When InGa7Sb8 (#216) (at T = 300 K) is calculated with r2SCAN+rVV10, the lattice thermal conductivity is 21 W/(m K), the isotopically pure lattice thermal conductivity is 21 W/(m K), the lattice thermal conductivity in 100 nm grains is 7.0 W/(m K), the lattice thermal diffusivity is 15 mm²/s, the isochoric heat capacity is 1.35 MJ/(m³ K) and the heat capacity weighted anharmonic linewidth percent of frequency is 0.53. In experiments on Ga0.875In0.125Sb (alloy, F-43m), the thermal conductivity is 0.08 W/(cm K) (polycrystal, 300 K).
We ran r²SCAN on BaW2TeO9 (#4) (at T = 600 K) and found that its frequency below which heat is carried (50%) is 40 cm-1 and its frequency below which heat is carried (90%) is 376 cm-1.
We ran r2SCAN + spin-orbit coupling on holes in LiTa3O8 (#14) and found that its Seebeck coefficient at 900 K (doping 1e+18 per cm³) is 821 μV/K, its Seebeck coefficient at 900 K (doping 1e+19 per cm³) is 623 μV/K, its Seebeck coefficient at 900 K (doping 1e+20 per cm³) is 425 μV/K and its Seebeck coefficient at 900 K (doping 1e+21 per cm³) is 231 μV/K.
When MnTe2S6 (#12) is calculated with r2SCAN+rVV10, the mean phonon frequency is 193 cm-1, the Debye temperature of the mean phonon frequency is 370 K, the widest phonon gap is 19 cm-1, the zero point energy is 35.9 meV/atom and the isochoric specific heat at 298 K is 0.411 J/(g K).
When Ba2MgAsP (Cmc21) is calculated with r²SCAN (remark: signs depend on the cell's orientation), the second-harmonic coefficient (d33) is 28.3 pm/V, the second-harmonic coefficient (d31) is -13.2 pm/V and the second-harmonic coefficient (d32) is -5.93 pm/V.
When Fe2P (diiron phosphide) (#189) is calculated with r²SCAN, the highest mode slope is 4.2 cm-1/GPa, the highest mode Gruneisen parameter is 2.05, the least Gruneisen parameter of modes from 50 cm-1 is 1.21 and the bulk modulus is 224 GPa. Experimentally, Fe2P (P-62m) has a bulk modulus of 165 GPa (powder).
We ran r²SCAN on Nd3Si2O8Cl (#15) and found that its highest polar longitudinal frequency is 1040 cm-1.
When Cs5NaBi2 (#194) is calculated with r2SCAN+rVV10, the nearest neighbours (Na–Bi) is 2.96 Å, the nearest neighbours (Cs–Bi) is 3.88 Å and the nearest neighbours (Cs–Na) is 3.88 Å.